At the DFT-PBEsol level, Pd3Au3Sn2 (P-6m2) shows a density of 13.94 g/cm³, a mean distance to the nearest neighbour of 2.843 Å, a lattice constant a of 5.868 Å, a lattice constant c of 4.585 Å and a mean distance from the Pd site to its 12 nearest neighbours of 2.889 Å.

At the PET-OMAD-S (machine-learned potential) level, C8 Pb1 Si7 (R3m) shows a volume of 11.2 Å³/atom.

According to PET-MAD-S 1.6 (machine-learned potential), ScNaSn (F-43m) has an energy of formation of 0.13 eV/atom.

At the DFT-PBEsol level, Ba3 In2 O6 (I4/mmm) shows a lattice constant a of 4.192 Å, a lattice constant c of 21.49 Å, a density of 6.487 g/cm³ and a mean distance to the nearest neighbour of 2.245 Å. In experiments on it, a = 4.187, c = 21.704 Å (diffraction).

At the r2SCAN+D3(BJ) level, Re1 S1 Te1 (R3m) (-1% biaxial strain in the (0001) plane) shows a density of states within about 0.2 eV of the Fermi level of 0.752 states/eV per atom, a mean Fermi velocity of 3.148 10⁵ m/s, an energy relative to the unstrained cell of 1.652 meV/atom and a mean in-plane stress, positive in tension of -1.202 GPa.

At the DFT-PBEsol level, Al4GaN5 (R3m) shows a lattice constant a of 3.113 Å, a lattice constant c of 38.12 Å, a density of 3.858 g/cm³ and a mean distance to the nearest neighbour of 1.898 Å.

At the MACE-MPA-0 (machine-learned potential) level, Nb1 Ru4 Ti1 (F4̄3m) shows a volume of 15.5 Å³/atom.

According to rev-vdW-DF2, a 2D form of Cd1 I4 Zn1 has an ionization energy of 6.39 eV.

At the DFT-PBE level, hcp columbium (P6₃/mmc) shows a volume of 18.6 Å³/atom. Experimentally, Nb (Im-3m) has a volume of 17.98 Å³/atom (diffraction).

At the DFT (LDA) level, WSe3 (P-421m) (-1.6% biaxial strain in the (001) plane) shows a calculated band gap of 0.00 eV.

At the MACE-MPA-0 (machine-learned potential) level, orthorhombic molybdenum hemicarbide (+3% biaxial strain in the (001) plane, other dimensions held) shows an energy relative to the unstrained cell of 44.73 meV/atom and a mean in-plane stress, positive in tension of 17.64 GPa.

At the DFT-r2SCAN level, κ-Fe₃AlC (Pm3̄m) shows a density of states within about 0.2 eV of the Fermi level of 0.724 states/eV per atom, a spin polarisation near the Fermi level of 1.25 % and a largest spin moment on one atom of 1.771 μB.